Simulation summary

gamma-Li3VO4, +1.5% axial strain in the [001] direction; B3LYP; calculated VBM–CBM gap 5.76 eV; vs experimental value: unstrained Li3VO4 (Pmn21): optical gap = 3.87 eV (single crystal, UV-visible transmission edge)
TaVH (space group Cm); DFT (r2SCAN); density of states within about 0.2 eV of the Fermi energy 0.594 states/eV per atom; average band velocity magnitude at EF 4.621 10⁵ m/s
InGa2Sb3 (space group Imm2); mBJ; hole effective mass (harmonic mean over directions) 0.087 mₑ
Pt3NiAl4 (space group R3), biaxial ε∥ = +0.5%, (0001) plane; DFT-PBEsol; unit-cell parameter a 6.840 angstrom; cell parameter along the c axis 8.276 angstrom; density 11.17 g/cc; mean distance to the closest neighbouring atom 2.510 angstrom; shortest Ni nearest-neighbour distance 2.488 angstrom; longest Ni–neighbour distance in the first coordination sphere 2.595 angstrom
GeSb2Se2Te2 (space group R3m), +2% axial strain in the [11-20] direction; rev-vdW-DF2; unit-cell parameter a 4.163 angstrom; cell parameter along the c axis 39.63 angstrom; density 6.032 g/cc; mean distance to the closest neighbouring atom 2.872 angstrom; shortest Te nearest-neighbour distance 2.811 angstrom; longest Te–neighbour distance in the first coordination sphere 3.192 angstrom
MgInAlO4 (space group R3m), biaxial ε∥ = +1.6%, (0001) plane; DFT (r2SCAN); strain energy per atom 5.163 meV per atom; avg. in-plane stress (+ = tension) 4.660 GPa
Ag3Sb (space group P-6m2), biaxial ε∥ = -1%, (0001) plane; DFT-PBEsol; mean atomic volume 19.0 A^3/atom; vs experimental value: unstrained Ag3Sb (Pmm2): volume = 18.93 Å³/atom (diffraction)
Ag2PbSiO4 (space group P-3m1), P = 4 GPa; MACE-MPA-0 (machine-learned potential); mean atomic volume 14.2 A^3/atom
ordered Mg0.5Zn0.5O (space group R-3m); DFT-PBE; heat of formation -1.91 eV per atom
orthorhombic ZnSb, -1% axial strain in the [100] direction; r2SCAN+rVV10; strain energy per atom 0.655 meV per atom; uniaxial stress (tension positive) -0.877 GPa
NaCl-type CsH; GW (G₀W₀@PBE); calculated minimum direct band gap 4.224 eV; vs experimental value: band gap = 4.4 eV (at zero pressure)
Sc8AlInN10 (space group P2/m), biaxial ε∥ = +4.5%, (001) plane; PET-MAD-S 1.6 (machine-learned potential); strain energy per atom 61.77 meV per atom; avg. in-plane stress (+ = tension) 18.28 GPa